Within DFT (PBE), CsK₃Cl₄ (R3̄m) ([112̄0] axis strained uniaxially by -1.6%) is found to have a volume of 35.0 Å³ per atom.
GeSi₂O₆ (C2) (under biaxial strain of +0.5% in the (001) plane) was studied in DFT (PBEsol), where its volume equals 13.2 Å³ per atom.
Within DFT (PBEsol), AgAu₃O₂ (R3̄m) (under biaxial strain of -1.5% in the (0001) plane) is found to have a volume of 17.1 Å³ per atom.
Within r2SCAN meta-GGA, Ba₂AlTaO₆ (Fm3̄m) is found to have a volume of 12.7 Å³ per atom.
Cd₄SSeTe₂ (P3m1) was studied in DFT (PBE), where its volume equals 32.0 Å³ per atom.
GdCoAgB₂ (I4̄m2) (pressure: 16 GPa) was studied in PET-OMat-S (machine-learned potential), where its volume equals 11.9 Å³ per atom.
Within MACE-MPA-0 (machine-learned potential), Pb₂STe (Pmm2) (under biaxial strain of -3% in the (100) plane) is found to have a volume of 31.4 Å³ per atom.
In experiments on LiAlO2 (P41212) at ambient pressure, the volume is 10.43 Å³/atom (345 K, diffraction). LiAlO₂ (R3m) (pressure: 4.5 GPa) was studied in PBE+D3(BJ), where its volume equals 8.5 Å³ per atom.
Within DFT (PBEsol), ZrSn₃S₈ (R3̄m) is found to have a volume of 23.1 Å³ per atom.
Within PET-OMAD-S (machine-learned potential), HfSnGe₄Si₂O₁₆ (Cm) (under biaxial strain of -3% in the (100) plane) is found to have a volume of 9.3 Å³ per atom.
Within PET-MAD-S 1.6 (machine-learned potential), LuNi2Si2 (I4/mmm) (-3% biaxial strain in the (001) plane) is found to have a volume of 13.8 Å³ per atom.
Within DFT (PBEsol), Y₃LuSi₆N₈O₆ (Cm) is found to have a volume of 11.6 Å³ per atom.
Within DFT (PBE), Pt₆Li₆Zn₂SnGe (Fmm2) is found to have a volume of 15.0 Å³ per atom.
RhCuAl₂ (P2/m) was studied in DFT (PBEsol), where its volume equals 13.5 Å³ per atom.
Within r²SCAN+SOC, Li2BiNbO6 (P4/m) is found to have a volume of 12.0 Å³ per atom.
Within DFT (PBEsol), AgInSn (Imm2) is found to have a volume of 22.5 Å³ per atom.
Ca2PH (P-6m2) (at 6 GPa) was studied in optB88-vdW, where its volume equals 23.5 Å³ per atom.
Within PET-OMAD-S (machine-learned potential), AuAg (R-3m) (started as R-3m) is found to have a volume of 16.8 Å³ per atom.
Cd₃Zn₃S₄Se₂ (P3m1) was studied in PET-MAD-S 1.6 (machine-learned potential), where its volume equals 23.4 Å³ per atom.
ZrNi₄Pd (F4̄3m) was studied in DFT (PBEsol), where its volume equals 12.5 Å³ per atom.
Within DFT-LDA, IrCu2Al3 (Cmmm) (+2.4% biaxial strain in the (001) plane) is found to have a volume of 13.0 Å³ per atom.
Within SevenNet-l3i5 (machine-learned potential), MgCd3ZnTe5 (Cm) is found to have a volume of 34.6 Å³ per atom.
Within PET-MAD-S 1.6 (machine-learned potential), Hf₄CN₃ (Cmmm) is found to have a volume of 11.9 Å³ per atom.
NaLiTa2O6 (Pmm2) was studied in DFT (PBEsol), where its volume equals 12.3 Å³ per atom.